Computed values

crystal; space group; system; method; remark; result; experiment
hexagonal Cu1 Sb1 Sr1; P-6m2; -; DFT-LDA; -; bulk elastic modulus 61 GPa; -
orthorhombic Ca1 Cl4 Na2; Cmmm; -; DFT-LDA; -; "v_t (polycrystal) 2.357 km s⁻¹; Debye temperature (elastic) 273.2 K"; -
cubic F6 Pb1 W1; Fm-3m; -; PET-MAD-S 1.6 (machine-learned potential); -; bulk elastic modulus 51 GPa; -
trigonal Cl3 Cs2 Rb1; P-3m1; -; HSE06 hybrid DFT; -; atomic volume 41.2 A^3/atom; -
Sc4In3N7; R-3m; -; DFT (PBEsol); -; "c13 99.76 GPa; c33 388.8 GPa; c44 114.6 GPa; Hill-averaged Poisson ratio 0.232; polycrystalline longitudinal sound velocity 7.686 km s⁻¹; v_t (polycrystal) 4.539 km s⁻¹"; -
rhombohedral ordered Ge0.125Si0.875C; R3m; -; PET-OMat-S+D3(BJ) (machine-learned potential); -; bulk elastic modulus 216 GPa; -
orthorhombic Ag1 S1 Se1 Y1; Cmm2; ε = +2.25% along [010], all other strain components zero; r2SCAN meta-GGA; -; "elastic strain energy 4.111 meV/atom; stress along the uniaxial loading direction (positive for tension) 2.452 GPa"; -
Mo5PtAl2; P-4m2; -; DFT-LDA; -; mean density of states in a window of roughly ±0.2 eV centred on E_F 0.751 states/eV per atom; -
trigonal C1 Sc1 Sn1 Zr1; P-3m1; -; HSE06 hybrid DFT; -; "c33 222.7 GPa; c44 74.81 GPa; Hill-averaged Poisson ratio 0.230; polycrystalline longitudinal sound velocity 6.025 km s⁻¹; v_t (polycrystal) 3.567 km s⁻¹; Debye temperature (elastic) 448.7 K"; -
monoclinic C1 N3 Zr4; P2/m; -; DFT (PBEsol); -; E_f -1.61 eV per atom; -
rhombohedral Hg1 Mg6 S6 Se1; R3m; -; r2SCAN meta-GGA; without LO-TO splitting; highest-frequency Γ mode without LO–TO splitting 415 cm-1; -
orthorhombic N2 Nb2 Ru1 Ti1; Imm2; -; DFT (PBEsol); -; atomic volume 12.2 A^3/atom; -
ScZn3AlO6; R3m; -; DFT (PBEsol); -; electron effective mass 0.32 m_e; -
tetragonal Co1 Cs1 O2; P4/nmm; -; r2SCAN meta-GGA; not the ground state; E_f -1.34 eV per atom; -
orthorhombic Ag3 Hf2 Ti1 Zr6; Cmmm; (001) biaxial strain, ε = +1.5%; SevenNet-l3i5 (machine-learned potential); -; "elastic strain energy 1.081 meV/atom; mean in-plane stress σ_∥ (positive = tensile) 0.514 GPa"; -
B1 InSe; -; ε = +3% along [001], all other strain components zero; DFT (PBEsol); without LO-TO splitting; highest-frequency Γ mode without LO–TO splitting 103 cm-1; unstrained InSe (gamma (layered), R3m): highest zone-centre phonon 227 cm⁻¹ (Raman)
rhombohedral P1 Si1; R-3m; under 4.5 GPa pressure; optPBE-vdW; -; atomic volume 19.2 A^3/atom; P1 Si1 (Cmc21) at ambient pressure: volume 20.64 Å³/atom (293 K, diffraction)
MgCN2; I-42d; -; DFT (PBEsol); -; lowest zone-center optical phonon frequency (negative if imaginary) 78.31 cm-1; -
orthorhombic As2 B3 Sb1; Imm2; uniaxial strain ∥ [010]: +1.5%; optB88-vdW; -; theoretical direct gap E_g,dir 1.528 eV; -
orthorhombic Au2 Ge1 Pd1 Sr1; Imm2; -; DFT (PBEsol); -; "lowest zone-center optical phonon frequency (negative if imaginary) 60.03 cm-1; λ_e-ph 0.398; electronic mean free path at room temperature 7.616 nm"; -
tetragonal Co1 Fe1 Ge2 Sc1; I-4m2; (001) biaxial strain, ε = -1.5%; r2SCAN meta-GGA; -; perpendicular strain ε_⊥ along the (001) normal 1.276 %; -
trigonal Hg1 Pb4 Te6 Zn1; P3m1; -; r2SCAN meta-GGA; -; E_f -0.31 eV per atom; -
monoclinic Bi1 S2 Sb1 Te1; Cm; -; HSE06+D3(BJ); -; electron effective mass 0.85 m_e; -
CaLiScIn; F-43m; -; r2SCAN meta-GGA; -; lowest zone-center optical phonon frequency (negative if imaginary) 128.0 cm-1; -